DFT results

r2SCAN run on vacancy-ordered double perovskite rubidium hexachlorostannate(IV), (111) face, t_film = 17.5 Å finished: E_vac − E_VBM = 7.2 eV
PBEsol run on silver tantalate (AgTaO₃) [R3̄c], (112̄0) face, t_film = 10.9 Å finished: CBM depth below vacuum = 3.8 eV
PBEsol run on InVC2 [R3m] finished: compression modulus = 148 GPa
r2SCAN+D3(BJ) run on orthorhombic LaScO3 [Pnma] finished: mean atomic volume = 13 A^3/atom; vs experimental value: volume 13.31 Å³/atom (diffraction)
MACE-MPA-0+D3(BJ) (machine-learned potential) run on K₆Si₂O₇ [P2₁/c], neutral O vacancy defect (v_O) (site 4 of 4), pure-element reservoirs, 30-atom supercell finished: E_form = 6.2 eV
PBE+D3 run on zinc-blende indium mononitride (110), t_film = 14.1 Å finished: E_vac − E_VBM = 5.2 eV
GFN1-xTB (tight binding) run on NbMo₃Se₈ (niobium molybdenum selenide) [Pmm2] (remark: doubtful: it relaxed to a cell whose proportions differ from the given one's by over 8%) finished: mean atomic volume = 19 A^3/atom
PBE run on SnGe₇Si₂ [Cm], neutral Ge-on-Sn antisite defect (Ge_Sn), 40 atoms per supercell finished: DOS within ~0.4 eV of E_F = 0.054 states/eV per atom
r2SCAN run on B20 nickel monosilicide (001), t_film = 8.9 Å finished: WF = 4.8 eV; vs experimental value: NiSi (Pnma): work function 4.84 eV (approximate value)
MACE-MPA-0 (machine-learned potential) run on CuCr2Se4 [I41/amd], Al substituting for Cu, 1 in 4 finished: substitution energy = -1.3 eV
LDA run on Ni2GeSi [Pmm2] (remark: doubtful: it includes the strain energy of another functional's geometry) finished: formation energy = -0.4 eV/atom
revPBE+D3(BJ) run on Bi₂Sb₂S₃Te₂Se [Cm], sheet, thickness 1 layer (remark: doubtful) finished: CBM depth below vacuum = 4.1 eV
rev-vdW-DF2 run on MoSSe [P6̄m2], Cr substituting for Mo (Cr_Mo) (next to 6 S), 12.5% Cr doping, -0.75% biaxial strain in the (0001) plane (remark: doubtful) finished: lattice parameter along the a axis = 3.185 Å, unit-cell edge length c = 12.71 Å, average nearest-neighbor distance at the 6-coordinate dopant site = 2.338 Å, per-atom volume change ΔV/V_0 = -0.525 %
PET-OMAD-S+D3(BJ) (machine-learned potential) run on Al₃GaTe₂SeS [P3m1] finished: elastic stiffness coefficient c44 = 8.98 GPa, maximum zone-centre vibrational frequency of the computational cell = 448.6 1/cm, energy of mixing ΔE_mix (reference states: Ga₄Te₂SeS and Al₄Te₂SeS, both in space group P3m1) = -25.28 meV/atom, Poisson's ratio (Voigt–Reuss–Hill average) = 0.290
SevenNet-l3i5 (machine-learned potential) run on SnSiO₄ [Cmmm], Cl substituting for O (Cl_O) (3-fold site), 1 in every 16 substituted finished: substitution energy = 5.0 eV
PBE run on CuAu-ordered Ga₂AsSb, Zn substituting for Ga (Zn_Ga), 1 in every 16 substituted finished: lattice parameter along the a axis = 4.228 Å, unit-cell edge length c = 5.995 Å, average nearest-neighbor distance at the 4-coordinate dopant site = 2.559 Å, per-atom volume change ΔV/V_0 = -0.448 %